First-principles data

Crystal, Symmetry, System, Theory, Remark, Highest-frequency Γ mode without LO–TO splitting [cm^-1], experiment
Ga2B2P3Sb, R3m, lattice fixed to that of Al2B2P3Sb, PET-OMAD-S (machine-learned potential), without LO-TO splitting, 724, -
Na2Ga2SSe3, C2, -, HISS, without LO-TO splitting, 371, -
ordered Mg0.4Cd0.6Se, R-3m, shear strain of +3.6% between the [1-100] and [11-20] directions, r²SCAN, without LO-TO splitting, 301, -
ZrRh2Pd, P4/mmm, -, HSE, without LO-TO splitting, 220, -
TaNiGa, F-43m, "biaxial ε∥ = -1%, (001) plane", r²SCAN, without LO-TO splitting, 280, -
CuAl, Pm-3m, "biaxial ε∥ = +0.8%, (001) plane", EAM (force field), without LO-TO splitting, 392, -
RbIBr2, R-3m, -, SevenNet-l3i5 (machine-learned potential), without LO-TO splitting, 153, -
1T-ZrTe2, P-3m1, uniaxial strain ε = +3% along [11-20], BEEF-vdW, without LO-TO splitting, 199, -
SiSH2, Cm, -, r2SCAN+rVV10, without LO-TO splitting, 4377, -
CuAu-ordered CuInS2, P-4m2, +1.5% biaxial strain in the (110) plane, BEEF-vdW, without LO-TO splitting, 277, unstrained CuInS2 (I-42d): highest zone-centre phonon = 328 cm⁻¹ (infrared spectroscopy)
CsK2PO4, I-42m, at 5 GPa, GGA-PBEsol, without LO-TO splitting, 997, -
RhAg4, I4/m, -1.2% uniaxial strain along [001], r²SCAN, without LO-TO splitting, 171, -